Calculated properties

We ran r²SCAN+U on CaMn2F6 (space group P42/mnm) and found that its K/μ is 3.13, its longitudinal sound velocity vL is 5.95 km s⁻¹, its transverse elastic wave velocity vt is 2.81 km s⁻¹, its Debye velocity is 3.17 km s⁻¹, its Debye temperature (ΘD) is 391 K and its κ_min is 1.1 W/m·K. When YbP5 (space group No. 4) is calculated with r2SCAN, the K/μ is 1.41, the longitudinal sound velocity vL is 4.88 km s⁻¹, the transverse elastic wave velocity vt is 2.94 km s⁻¹, the Debye velocity is 3.26 km s⁻¹, the Debye temperature (ΘD) is 357 K and the κ_min is 0.81 W/m·K. When Sn3As4 (space group No. 215) is calculated with r²SCAN+rVV10, the K/μ is 1.72, the longitudinal sound velocity vL is 3.76 km s⁻¹, the transverse elastic wave velocity vt is 2.15 km s⁻¹, the Debye velocity is 2.39 km s⁻¹, the Debye temperature (ΘD) is 235 K and the κ_min is 0.49 W/m·K. When InTe (indium(II) telluride) (space group No. 160) is calculated with r²SCAN+rVV10, the K/μ is 1.70, the longitudinal sound velocity vL is 2.69 km s⁻¹, the transverse elastic wave velocity vt is 1.55 km s⁻¹, the Debye velocity is 1.72 km s⁻¹, the Debye temperature (ΘD) is 155 K and the κ_min is 0.30 W/m·K. As measured, InTe (I4/mcm) has a Debye temperature of 169 K (single crystal, calorimetric, T^3 term of the specific heat). We ran r2SCAN on Ni3FeB2 (space group No. 42) (remark: metallic, and in good metals electrons carry most of the heat) and found that its K/μ is 2.40, its longitudinal sound velocity vL is 7.06 km s⁻¹, its transverse elastic wave velocity vt is 3.65 km s⁻¹, its Debye velocity is 4.09 km s⁻¹, its Debye temperature (ΘD) is 591 K and its κ_min is 1.9 W/m·K. We ran r2SCAN on InAu2Mg4 (space group No. 166) (remark: metallic, and in good metals electrons carry most of the heat) and found that its K/μ is 2.96, its longitudinal sound velocity vL is 3.60 km s⁻¹, its transverse elastic wave velocity vt is 1.74 km s⁻¹, its Debye velocity is 1.95 km s⁻¹, its Debye temperature (ΘD) is 213 K and its κ_min is 0.53 W/m·K. We ran r2SCAN on Ta3AsS3 (space group No. 176) (remark: metallic, and in good metals electrons carry most of the heat) and found that its K/μ is 1.84, its longitudinal sound velocity vL is 4.61 km s⁻¹, its transverse elastic wave velocity vt is 2.59 km s⁻¹, its Debye velocity is 2.88 km s⁻¹, its Debye temperature (ΘD) is 316 K and its κ_min is 0.74 W/m·K. We ran r2SCAN on LaTaO4 (lanthanum orthotantalate) (space group No. 14) and found that its K/μ is 2.15, its longitudinal sound velocity vL is 5.40 km s⁻¹, its transverse elastic wave velocity vt is 2.90 km s⁻¹, its Debye velocity is 3.23 km s⁻¹, its Debye temperature (ΘD) is 399 K and its κ_min is 1.1 W/m·K. When TiZr3Hf2N6 (space group No. 12) is calculated with r2SCAN (remark: metallic, and in good metals electrons carry most of the heat), the K/μ is 1.66, the longitudinal sound velocity vL is 7.27 km s⁻¹, the transverse elastic wave velocity vt is 4.20 km s⁻¹, the Debye velocity is 4.66 km s⁻¹, the Debye temperature (ΘD) is 615 K and the κ_min is 1.7 W/m·K. We ran r2SCAN on Nb7Zr (space group No. 166) (remark: metallic, and in good metals electrons carry most of the heat) and found that its K/μ is 8.24, its longitudinal sound velocity vL is 4.71 km s⁻¹, its transverse elastic wave velocity vt is 1.52 km s⁻¹, its Debye velocity is 1.73 km s⁻¹, its Debye temperature (ΘD) is 195 K and its κ_min is 0.61 W/m·K. When Ga4Pd2CoY (space group No. 166) is calculated with r2SCAN (remark: metallic, and in good metals electrons carry most of the heat), the K/μ is 2.57, the longitudinal sound velocity vL is 4.60 km s⁻¹, the transverse elastic wave velocity vt is 2.33 km s⁻¹, the Debye velocity is 2.61 km s⁻¹, the Debye temperature (ΘD) is 306 K and the κ_min is 0.80 W/m·K. We ran r2SCAN on Co3Fe (space group No. 74) (remark: metallic, and in good metals electrons carry most of the heat) and found that its K/μ is 1.83, its longitudinal sound velocity vL is 6.37 km s⁻¹, its transverse elastic wave velocity vt is 3.58 km s⁻¹, its Debye velocity is 3.99 km s⁻¹, its Debye temperature (ΘD) is 531 K and its κ_min is 1.5 W/m·K. When Sn2BaSb2 (space group No. 166) is calculated with r²SCAN+rVV10, the K/μ is 1.44, the longitudinal sound velocity vL is 3.51 km s⁻¹, the transverse elastic wave velocity vt is 2.11 km s⁻¹, the Debye velocity is 2.33 km s⁻¹, the Debye temperature (ΘD) is 214 K and the κ_min is 0.41 W/m·K. When Mo2Cr3B4 (space group P21/c) is calculated with r2SCAN (remark: metallic, and in good metals electrons carry most of the heat), the K/μ is 1.58, the longitudinal sound velocity vL is 8.45 km s⁻¹, the transverse elastic wave velocity vt is 4.95 km s⁻¹, the Debye velocity is 5.49 km s⁻¹, the Debye temperature (ΘD) is 771 K and the κ_min is 2.3 W/m·K. We ran r2SCAN on Y2Ru2Sn (space group C2/c) (remark: metallic, and in good metals electrons carry most of the heat) and found that its K/μ is 2.66, its longitudinal sound velocity vL is 4.58 km s⁻¹, its transverse elastic wave velocity vt is 2.29 km s⁻¹, its Debye velocity is 2.57 km s⁻¹, its Debye temperature (ΘD) is 275 K and its κ_min is 0.66 W/m·K. When TiCu4Te4 (space group No. 121) is calculated with r2SCAN, the K/μ is 2.00, the longitudinal sound velocity vL is 3.88 km s⁻¹, the transverse elastic wave velocity vt is 2.13 km s⁻¹, the Debye velocity is 2.37 km s⁻¹, the Debye temperature (ΘD) is 245 K and the κ_min is 0.55 W/m·K. We ran r2SCAN on Sn2GaPd6 (space group No. 189) (remark: metallic, and in good metals electrons carry most of the heat) and found that its K/μ is 4.14, its longitudinal sound velocity vL is 4.24 km s⁻¹, its transverse elastic wave velocity vt is 1.81 km s⁻¹, its Debye velocity is 2.05 km s⁻¹, its Debye temperature (ΘD) is 240 K and its κ_min is 0.68 W/m·K. When Al2CoNb (space group No. 123) is calculated with r2SCAN (remark: metallic, and in good metals electrons carry most of the heat), the K/μ is 1.57, the longitudinal sound velocity vL is 7.01 km s⁻¹, the transverse elastic wave velocity vt is 4.12 km s⁻¹, the Debye velocity is 4.56 km s⁻¹, the Debye temperature (ΘD) is 564 K and the κ_min is 1.5 W/m·K. When ZnBaAsF (space group No. 129) is calculated with r2SCAN, the K/μ is 1.78, the longitudinal sound velocity vL is 4.11 km s⁻¹, the transverse elastic wave velocity vt is 2.33 km s⁻¹, the Debye velocity is 2.59 km s⁻¹, the Debye temperature (ΘD) is 277 K and the κ_min is 0.63 W/m·K. Measurements on it find a Debye temperature of 292 K (polycrystal, calorimetric, T^3 term of the low-temperature specific heat). We ran r2SCAN on Zn2FeV (space group No. 139) (remark: metallic, and in good metals electrons carry most of the heat) and found that its K/μ is 1.94, its longitudinal sound velocity vL is 5.10 km s⁻¹, its transverse elastic wave velocity vt is 2.82 km s⁻¹, its Debye velocity is 3.14 km s⁻¹, its Debye temperature (ΘD) is 396 K and its κ_min is 1.1 W/m·K. When Mg6Sb2PN (space group Fm-3m) is calculated with r2SCAN, the K/μ is 1.51, the longitudinal sound velocity vL is 5.91 km s⁻¹, the transverse elastic wave velocity vt is 3.51 km s⁻¹, the Debye velocity is 3.88 km s⁻¹, the Debye temperature (ΘD) is 431 K and the κ_min is 1.0 W/m·K. When SrAgTeF (space group P4/nmm) is calculated with r2SCAN, the K/μ is 2.23, the longitudinal sound velocity vL is 3.63 km s⁻¹, the transverse elastic wave velocity vt is 1.93 km s⁻¹, the Debye velocity is 2.15 km s⁻¹, the Debye temperature (ΘD) is 226 K and the κ_min is 0.52 W/m·K. When FeKHBP2O9 (space group No. 2) is calculated with r²SCAN+U, the K/μ is 1.72, the longitudinal sound velocity vL is 6.32 km s⁻¹, the transverse elastic wave velocity vt is 3.61 km s⁻¹, the Debye velocity is 4.02 km s⁻¹, the Debye temperature (ΘD) is 531 K and the κ_min is 1.5 W/m·K. We ran r2SCAN on Ti10GaSb5 (space group I422) (remark: metallic, and in good metals electrons carry most of the heat) and found that its K/μ is 1.95, its longitudinal sound velocity vL is 5.62 km s⁻¹, its transverse elastic wave velocity vt is 3.10 km s⁻¹, its Debye velocity is 3.46 km s⁻¹, its Debye temperature (ΘD) is 392 K and its κ_min is 0.95 W/m·K. We ran r2SCAN on AlBa2Ge2 (space group No. 12) (remark: metallic, and in good metals electrons carry most of the heat) and found that its K/μ is 1.61, its longitudinal sound velocity vL is 3.85 km s⁻¹, its transverse elastic wave velocity vt is 2.25 km s⁻¹, its Debye velocity is 2.49 km s⁻¹, its Debye temperature (ΘD) is 236 K and its κ_min is 0.47 W/m·K. We ran r2SCAN on Ga3LaBaO7 (space group No. 35) and found that its K/μ is 2.36, its longitudinal sound velocity vL is 5.48 km s⁻¹, its transverse elastic wave velocity vt is 2.85 km s⁻¹, its Debye velocity is 3.19 km s⁻¹, its Debye temperature (ΘD) is 384 K and its κ_min is 1.0 W/m·K. When ordered CdTe0.5S0.5 (space group No. 122) is calculated with r²SCAN+rVV10, the K/μ is 3.47, the longitudinal sound velocity vL is 3.63 km s⁻¹, the transverse elastic wave velocity vt is 1.66 km s⁻¹, the Debye velocity is 1.87 km s⁻¹, the Debye temperature (ΘD) is 180 K and the κ_min is 0.41 W/m·K. When ZnNi2Mg2 (space group No. 71) is calculated with r2SCAN (remark: metallic, and in good metals electrons carry most of the heat), the K/μ is 2.43, the longitudinal sound velocity vL is 5.31 km s⁻¹, the transverse elastic wave velocity vt is 2.74 km s⁻¹, the Debye velocity is 3.06 km s⁻¹, the Debye temperature (ΘD) is 371 K and the κ_min is 0.99 W/m·K. We ran r2SCAN on Sr2Se3O8 (space group No. 2) and found that its K/μ is 2.00, its longitudinal sound velocity vL is 3.58 km s⁻¹, its transverse elastic wave velocity vt is 1.96 km s⁻¹, its Debye velocity is 2.18 km s⁻¹, its Debye temperature (ΘD) is 253 K and its κ_min is 0.63 W/m·K. When RhFeV2 (space group No. 123) is calculated with r2SCAN (remark: metallic, and in good metals electrons carry most of the heat), the K/μ is 2.03, the longitudinal sound velocity vL is 5.77 km s⁻¹, the transverse elastic wave velocity vt is 3.15 km s⁻¹, the Debye velocity is 3.51 km s⁻¹, the Debye temperature (ΘD) is 442 K and the κ_min is 1.2 W/m·K. When SrLaAlO4 (lanthanum strontium aluminate) (space group No. 107) is calculated with r2SCAN, the K/μ is 1.79, the longitudinal sound velocity vL is 6.88 km s⁻¹, the transverse elastic wave velocity vt is 3.89 km s⁻¹, the Debye velocity is 4.33 km s⁻¹, the Debye temperature (ΘD) is 553 K and the κ_min is 1.5 W/m·K. When Al5Ni4La2 (space group No. 69) is calculated with r2SCAN (remark: metallic, and in good metals electrons carry most of the heat), the K/μ is 1.91, the longitudinal sound velocity vL is 5.52 km s⁻¹, the transverse elastic wave velocity vt is 3.06 km s⁻¹, the Debye velocity is 3.41 km s⁻¹, the Debye temperature (ΘD) is 391 K and the κ_min is 0.96 W/m·K.